Calculations on a nanosheet of ScSbTe3 (bilayer, one layer rotated by 180°, Te over deeper-lying Te) with DFT-LDA (remark: doubtful) yield an ionization potential (IP) of 3.56 eV. With revTPSS, we obtain for a nanosheet of GeC (germanium carbide) (bilayer, parallel stacking, C above a hollow site) (remark: doubtful) a conduction band minimum below the vacuum level of 3.14 eV. With PET-MAD-S 1.6 (machine-learned potential), we obtain for Cd4S2TeSe (P-4m2) ((2+2) SL) a formation energy of -0.73 eV atom⁻¹. With HSE06@PBE, we obtain for PbHfO3 (lead hafnate) (P4mm) a theoretical band gap Eg of 3.27 eV. In the lab, PbHfO3 (perovskite, Pbam) shows a band gap of 3.4 eV (optical measurement). With DFT-LDA, we obtain for rock-salt calcium telluride (Fm-3m) a harmonic mean of the directional hole effective masses of 0.301 m0. With Stillinger-Weber (force field), we obtain for CdHgZn2S2Se2 (P3m1) (2 + 2 superlattice) a volume of 23.9 Å3/atom. With r²SCAN, we obtain for HfTiN2 (C2/m) a density of states within about 0.4 eV of the Fermi energy of 0.378 states/eV per atom. With GGA-PBE, we obtain for Al2SbAs (P-4m2) ((2+2) SL) a me* of 0.10 m0.